Simulation summary

Compound; Symmetry; Case; Theory; E_form [eV/atom]; measured
Zr4B2BiS; P-6m2, No. 187; -; r²SCAN; -1.02; -
RaSiO3; P63/mmc; -; r²SCAN; -2.99; -
SO2; Aea2; -; optB86b-vdW; -1.09; -
ScIn6Se2S6; Fm-3m, No. 225; -; r²SCAN; -0.82; -
SrPbLa2Ga2O8; P21, No. 4; -; r²SCAN; -2.72; -
K2Cd2W2Te4I3Cl3; R3; -; r2SCAN+rVV10; -0.88; -
Rb3LiCl4; R-3c; -; r2SCAN+rVV10; -2.22; -
IrAl2; Fm-3m, No. 225; -; rev-vdW-DF2; -0.72; -
Na2NiF4; Pbam; -; r²SCAN; -2.68; -
LiCdAl3P4; P-4m2, No. 115; -; r2SCAN+rVV10; -0.61; -
ThNiSn; P63mc, No. 186; -; r²SCAN; -0.69; -
tungsten disilicide; C222, No. 21; -; PBEsol; -0.43; WSi2 (MoSi2-type, C11b, I4/mmm): formation enthalpy -92 kJ/mol, or -0.318 eV/atom (298 K)
Sn4AsSe3; Pm-3m; -; r2SCAN+rVV10; -0.33; -
indium(III) bromide; P-3, No. 147; -; r²SCAN; -0.99; InBr3 (C2/m): formation enthalpy -98.2 kcal/mol (298 K)
2H-tungsten diselenide; -; -; r2SCAN+D4; -0.62; formation enthalpy -190 kJ/mol (at 298 K)
CsHgAlSe3; C2/c, No. 15; -; r²SCAN; -0.99; -
MgWOF5; P4; -; r2SCAN+U; -3.06; -
LiWSbO6; R3, No. 146; -; r²SCAN; -2.01; -
Zn4H2SeBr4; Cmc21, No. 36; -; HSE06; -0.69; -
MgTeO4; I-4, No. 82; spin-restricted; r²SCAN; -1.52; -
WC-type zirconium monosulfide; -; -; r²SCAN; -1.86; -
Ti3AsSe2; P-6m2, No. 187; -; r2SCAN+rVV10; -1.18; -
HfTaN2; P63/mmc, No. 194; -; r²SCAN; -1.47; -
Cs4TlPb2BiO6; R3m; -; HSE06; -1.16; -